Simulation summary

LaRhP [I4$_1$md], under uniaxial strain of -0.8% in the [110] direction by MACE-MPA-0 (machine-learned potential) (remark: without LO-TO splitting) → highest-frequency Γ mode without LO–TO splitting 259 cm-1
manganese ditelluride [P-3m1] by r2SCAN+rVV10 (remark: without LO-TO splitting) → highest-frequency Γ mode without LO–TO splitting 232 cm-1; vs experiment: MnTe2 (Pa-3): highest zone-centre phonon 183 cm⁻¹ (single crystal, polarised Raman scattering)
TaPt [P4/nmm] by PET-OMat-S (machine-learned potential) (remark: without LO-TO splitting) → highest-frequency Γ mode without LO–TO splitting 186 cm-1
Ta$_2$CN [P3m1], -1% (0001) biaxial strain by r2SCAN (remark: without LO-TO splitting) → highest-frequency Γ mode without LO–TO splitting 686 cm-1
TaPd$_2$Pt [P4/mmm] by HSE06 (remark: without LO-TO splitting) → highest-frequency Γ mode without LO–TO splitting 205 cm-1
Y$_3$InN [Pm-3m], +1.5% (001) biaxial strain by PBEsol (remark: without LO-TO splitting) → highest-frequency Γ mode without LO–TO splitting 431 cm-1
Cd4BeS5 [I-4m2] by PBEsol (remark: without LO-TO splitting) → highest-frequency Γ mode without LO–TO splitting 501 cm-1
CaRuZn$_2$ [P4/mmm] by HSE06 (remark: without LO-TO splitting) → highest-frequency Γ mode without LO–TO splitting 242 cm-1